Simulation summary

Formula & Symmetry & Case & experiment & Functional & Result \\
\hline
CaC$_2$-II & C2/c & (010) slab, 6.1 Å film & - & HSE06@PBE & ionization energy 5.78 eV \\
Cu$_2$La & P6/mmm & (11-20) slab, 4.3 Å film & - & GGA-PBE & near-Fermi-level density of states (DOS, window half-width ≈ 0.2 eV) 1.077 states/eV per atom \\
SnPbO$_2$ & R3m & (11-20) slab, 5.7 Å film & - & GGA-PBE & surface formation energy 0.01 J m-2 \\
zircon-type YAsO$_4$ & - & (110) slab, 7.5 Å film & - & r²SCAN & computed minimum direct band gap 4.232 eV \\
Ta2VC3 & Immm & - & - & r²SCAN & cell volume per atom 10.5 Å3/atom \\
body-centered cubic Au & - & (110) slab, 6.9 Å film & bulk Au (Fm-3m): band gap 0 eV (a metal, no gap) & PBE+rVV10L & computed VBM–CBM gap 0.00 eV \\
Si5CGe4 & Imm2 & - & - & GGA-PBEsol & cell volume per atom 18.7 Å3/atom \\
ordered WGe$_{0.5}$Si$_{1.5}$ & Amm2 & (010) slab, 4.6 Å film & - & GGA-PBEsol & surface formation energy 2.29 J m-2 \\